{"compound": "CoSe", "system": "atomically thin sheet", "method": "SevenNet-0 (machine-learned potential)", "remark": "doubtful: it includes the strain energy of another functional's geometry", "formation energy [eV/atom]": -0.26}
{"compound": "NbRu2Al", "space_group": "P4/mmm, no. 123", "method": "RPA@r2SCAN", "formation energy [eV/atom]": -0.62}
{"compound": "RuWCo2", "space_group": "P2/m, no. 10", "system": "4 + 4 superlattice", "method": "GGA-PBEsol", "formation energy [eV/atom]": 0.03}
{"compound": "LaSc3As4", "space_group": "Cmmm, no. 65", "method": "HSE", "remark": "doubtful: it includes the strain energy of another functional's geometry", "formation energy [eV/atom]": -1.60}
{"compound": "Co2HfGe2", "space_group": "I4/mmm, no. 139", "method": "GGA-PBEsol", "formation energy [eV/atom]": -0.49}
{"compound": "Mn2Rh2Co2AlGa", "space_group": "P-4m2", "system": "2 + 2 superlattice", "method": "HSE", "remark": "doubtful: it includes the strain energy of another functional's geometry", "formation energy [eV/atom]": -0.57}
{"compound": "CaCdP", "space_group": "C2/m, no. 12", "method": "optB88-vdW", "remark": "doubtful: it includes the strain energy of another functional's geometry", "formation energy [eV/atom]": -0.78}
{"compound": "Ti2TaNb", "space_group": "P21/m", "system": "2 + 2 superlattice", "method": "optB88-vdW", "remark": "doubtful: it includes the strain energy of another functional's geometry", "formation energy [eV/atom]": 0.05}
{"compound": "HfTiWAl2Ga", "space_group": "Cm, no. 8", "system": "1 + 1 superlattice", "method": "GGA-PBEsol", "formation energy [eV/atom]": -0.30}
{"compound": "CaLaTe2", "space_group": "P4/mmm, no. 123", "method": "WC", "remark": "doubtful: it includes the strain energy of another functional's geometry", "formation energy [eV/atom]": -1.60}
{"compound": "MnCu4ZnAl2", "space_group": "P4/mmm", "method": "PET-OMat-S (machine-learned potential)", "formation energy [eV/atom]": -0.15}
{"compound": "TiMnCo4Sn2", "space_group": "P4/nmm, no. 129", "system": "2 + 2 superlattice", "method": "PET-OMat-S (machine-learned potential)", "formation energy [eV/atom]": -0.25}
{"compound": "Mg4S2SeTe", "space_group": "P-4m2, no. 115", "method": "MS0", "formation energy [eV/atom]": -1.36}
{"compound": "ScNbC2", "space_group": "P6_3/mmc, no. 194", "method": "optPBE-vdW", "remark": "doubtful: it includes the strain energy of another functional's geometry", "formation energy [eV/atom]": -0.65}
{"compound": "MgTiO3", "space_group": "Cmcm, no. 63", "method": "GGA-PBEsol", "formation energy [eV/atom]": -2.94, "expt.": "MgTiO3 (R-3): formation enthalpy = -1570 kJ/mol, or -3.26 eV/atom (298 K, Kubaschewski's thermochemical tables)"}
{"compound": "Cs3RbK2BiAs", "space_group": "P3m1, no. 156", "system": "1 + 1 superlattice", "method": "HSE", "formation energy [eV/atom]": -0.36}
{"compound": "Pd2AgHg", "space_group": "P4/mmm, no. 123", "method": "HSE", "formation energy [eV/atom]": -0.28}
{"compound": "GeAsSe", "space_group": "C2/m, no. 12", "method": "r²SCAN", "remark": "doubtful: it includes the strain energy of another functional's geometry", "formation energy [eV/atom]": -0.15}
{"compound": "CdTi2Si", "space_group": "R-3m, no. 166", "method": "RPA@r2SCAN", "formation energy [eV/atom]": -0.05}
{"compound": "MnCuCo4Sn2", "space_group": "P4/mmm, no. 123", "system": "1 + 1 superlattice", "method": "SevenNet-l3i5 (machine-learned potential)", "formation energy [eV/atom]": 0.03}
{"compound": "Ga2SeS", "space_group": "P63mc", "method": "rev-vdW-DF2", "formation energy [eV/atom]": -0.64}
{"compound": "Ir4CoPtNi2", "space_group": "P-4m2, no. 115", "system": "1 + 1 superlattice", "method": "PET-OMat-S (machine-learned potential)", "formation energy [eV/atom]": 0.00}
{"compound": "SnTe2", "space_group": "P63mc", "method": "MACE-MPA-0 (machine-learned potential)", "formation energy [eV/atom]": -0.14}
{"compound": "cubic perovskite YAlO3", "space_group": "Pm-3m, no. 221", "method": "RPA@r2SCAN", "formation energy [eV/atom]": -3.57, "expt.": "YAlO3 (perovskite, Pnma): formation enthalpy = -1813.4 kJ/mol, or -3.7589 eV/atom (298 K)"}
{"compound": "Hf2Fe2Ir2AlGa", "space_group": "P-4m2, no. 115", "system": "2 + 2 superlattice", "method": "HSE", "formation energy [eV/atom]": -0.66}
{"compound": "NbTaGa", "space_group": "P6_3/mmc, no. 194", "method": "SevenNet-0 (machine-learned potential)", "formation energy [eV/atom]": -0.23}
{"compound": "AgAl", "space_group": "P2_1/m, no. 11", "method": "GGA-PBEsol", "formation energy [eV/atom]": -0.09}
{"compound": "Co2PtNi3", "space_group": "Amm2, no. 38", "method": "SevenNet-0 (machine-learned potential)", "formation energy [eV/atom]": 0.00}
{"compound": "In2S", "space_group": "R-3m", "method": "PET-MAD-S 1.6 (machine-learned potential)", "formation energy [eV/atom]": -0.39}
{"compound": "Ti2Co4CuRh", "space_group": "P4/mmm", "system": "1 + 1 superlattice", "method": "MACE-MPA-0 (machine-learned potential)", "formation energy [eV/atom]": -0.31}
{"compound": "MgZnC", "space_group": "P3m1, no. 156", "system": "3 + 3 superlattice", "method": "SevenNet-l3i5 (machine-learned potential)", "formation energy [eV/atom]": 0.32}
{"compound": "CoAgCu4", "space_group": "Amm2, no. 38", "system": "1 + 1 superlattice", "method": "MACE-MPA-0 (machine-learned potential)", "formation energy [eV/atom]": 0.20}